lonsdaleite Si, uniaxial strain ε = -1% along [1-100]
functional: PW91
lowest optical phonon frequency at Γ (imaginary shown as negative): 102.9 cm⁻¹

SiGe (Pmma), biaxially strained by -3% in the (100) plane
functional: PET-OMAD-S (machine-learned potential)
lowest optical phonon frequency at Γ (imaginary shown as negative): 82.49 cm⁻¹

SnGe (Pmma), shear strain of +0.75% between the [100] and [010] directions
functional: PBE+D3(BJ)
lowest optical phonon frequency at Γ (imaginary shown as negative): 44.68 cm⁻¹

Ba2FeSnO6 (P4/mmm)
functional: MACE-MPA-0 (machine-learned potential)
lowest optical phonon frequency at Γ (imaginary shown as negative): 89.02 cm⁻¹

AgO4I (I-42m), biaxially strained by -1% in the (001) plane
functional: MACE-MPA-0+D3(BJ) (machine-learned potential)
remark: doubtful: it relaxed to a cell whose proportions differ from the given one's by over 8%
lowest optical phonon frequency at Γ (imaginary shown as negative): 45.82 cm⁻¹

anatase TiO2 (I41/amd)
functional: PBE
lowest optical phonon frequency at Γ (imaginary shown as negative): 118.2 cm⁻¹
mean clamped-ion dielectric constant: 6.715
zero-frequency electronic refractive index (directional average): 2.591
birefringence (n_e − n_o): -0.106
observed: electronic permittivity 6.25 (anatase, single crystal, from square of refractive index), refractive index 2.56 (anatase, single crystal, at 589 nm, natural mineral), size of the birefringence 0.073 (anatase, at 589 nm)

Cs5Cl3Br2 (Cmmm)
functional: PBEsol
lowest optical phonon frequency at Γ (imaginary shown as negative): 25.77 cm⁻¹

B1 LiCl, biaxially strained by +1% in the (001) plane
functional: PBEsol
lowest optical phonon frequency at Γ (imaginary shown as negative): 182.8 cm⁻¹
mean clamped-ion dielectric constant: 3.050
zero-frequency electronic refractive index (directional average): 1.746
birefringence (n_e − n_o): -0.003
observed: unstrained LiCl (Fm-3m): electronic permittivity 2.68; unstrained LiCl (NaCl type, Fm-3m): refractive index 1.662 (at 589 nm, 291 K)

Al4Te2SeS (P3m1), (0001) in-plane biaxial strain of +1.6%, no out-of-plane cell relaxation
functional: PBE+D3(BJ)
lowest optical phonon frequency at Γ (imaginary shown as negative): 21.28 cm⁻¹

ScAg2 (I4/mmm)
functional: PET-OMAD-S (machine-learned potential)
lowest optical phonon frequency at Γ (imaginary shown as negative): 129.4 cm⁻¹

GaAlN2 (P3m1), biaxially strained by +3% in the (0001) plane
functional: PBEsol
lowest optical phonon frequency at Γ (imaginary shown as negative): 87.76 cm⁻¹
mean clamped-ion dielectric constant: 5.342
zero-frequency electronic refractive index (directional average): 2.311
birefringence (n_e − n_o): 0.009
observed: Al0.5Ga0.5N (alloy, P63mc): electronic permittivity 4.4 (film, in the basal plane, infrared ellipsometry)

Ruddlesden-Popper Ba2SnO4 (I4/mmm)
functional: RPBE
lowest optical phonon frequency at Γ (imaginary shown as negative): 79.32 cm⁻¹

ThNi4Al8 (I4/mmm)
functional: PET-OMat-S (machine-learned potential)
lowest optical phonon frequency at Γ (imaginary shown as negative): 84.92 cm⁻¹

wurtzite LiBr
functional: PBEsol
lowest optical phonon frequency at Γ (imaginary shown as negative): 43.17 cm⁻¹
mean clamped-ion dielectric constant: 2.845
zero-frequency electronic refractive index (directional average): 1.687
birefringence (n_e − n_o): 0.013
observed: LiBr (Fm-3m): electronic permittivity 3.17; LiBr (NaCl type, Fm-3m): refractive index 1.784 (at 589 nm, 291 K)

wurtzite AgBr (P63mc)
functional: r2SCAN
lowest optical phonon frequency at Γ (imaginary shown as negative): 13.45 cm⁻¹
mean clamped-ion dielectric constant: 3.957
zero-frequency electronic refractive index (directional average): 1.989
observed: AgBr (Fm-3m): electronic permittivity 4.6 (table mostly at 300 K), refractive index 2.25 (printed as n_e)

NaZn2 (P6/mmm)
functional: revPBE
lowest optical phonon frequency at Γ (imaginary shown as negative): 14.06 cm⁻¹